{"compound": "CuO", "space_group": "P42/mmc", "system": "(101) facet, 5.0 Å thick film", "method": "GGA-PBEsol", "density of states within about 0.2 eV of the Fermi energy [states/eV per atom]": 0.655}
{"compound": "chalcopyrite AlAgTe2", "system": "(110) facet, 11.0 Å thick film", "method": "DFT-LDA", "surface energy γ [J m-2]": 0.41}
{"compound": "SnGeS2", "space_group": "Pmc21", "system": "sheet, 1 layer", "method": "rev-vdW-DF2", "average nearest-neighbour interatomic distance [Å]": 2.482, "thickness d from the bottommost to the topmost atom [Å]": 2.791, "a-axis lattice constant [Å]": 3.862, "length of lattice vector b [Å]": 4.278}
{"compound": "InAlN2", "space_group": "Pna21", "system": "(010) surface, 10.0 Å film", "method": "LAK", "remark": "doubtful: it includes the strain energy of another functional's geometry", "surface energy γ [J m-2]": 1.91}
{"compound": "ScLa3", "system": "(0001) thin film, thickness t ≈ 8 Å", "method": "DFT-LDA", "a-axis lattice constant [Å]": 7.013, "average nearest-neighbour interatomic distance [Å]": 3.356, "thickness d from the bottommost to the topmost atom [Å]": 5.567}
{"compound": "Sn4Ge2SeTe5", "space_group": "P3m1", "system": "neutral missing tin atom (v(Sn)) (site 4 of 4), 36-atom supercell, referenced to the pure elements", "method": "MACE-MPA-0 (machine-learned potential)", "energy of formation [eV]": 0.45}
{"compound": "ordered Na2Se0.5S0.5", "space_group": "P4/mmm", "method": "MACE-MPA-0+D3(BJ) (machine-learned potential)", "mean atomic volume [Å³ per atom]": 23.9}
{"compound": "β-GaAlO3", "system": "(100) facet, 5.9 Å thick film", "method": "HSE06@PBE", "theoretical direct band gap [eV]": 4.704, "experiment": "GaAlO3 (alloy, R-3c): band gap 6.45 eV (film, XPS energy-loss onset)"}